Computed values

We ran r²SCAN+U+rVV10 on triclinic Co₂ClF₃ (space group P-1, No. 2) and found that its cell volume per atom is 14.1 Å^3/atom. We ran r²SCAN+rVV10 on MnWSiS6 (space group P21/m) and found that its cell volume per atom is 19.7 Å^3/atom. We ran r2SCAN on hexagonal GaHfN₂ (space group P6₃/mmc, No. 194) and found that its cell volume per atom is 15.4 Å^3/atom. When orthorhombic Zn₂(CO₃)S (space group Pna2₁, No. 33) is calculated with r²SCAN+rVV10, the cell volume per atom is 13.5 Å^3/atom. We ran r²SCAN+rVV10 on tetragonal KAuSe₂ (space group P4/mbm, No. 127) and found that its cell volume per atom is 26.9 Å^3/atom. In the lab, it shows a volume of 27.16 Å³/atom (diffraction). When rhombohedral Mo₆AgC (space group R-3m, No. 166) is calculated with r2SCAN, the cell volume per atom is 15.1 Å^3/atom. We ran r2SCAN on BaTh3ON4 (space group R3m) and found that its cell volume per atom is 18.0 Å^3/atom. We ran r2SCAN on rhombohedral Sc₂Zr₂Ta₇C₉ (space group R-3m, No. 166) and found that its cell volume per atom is 12.5 Å^3/atom.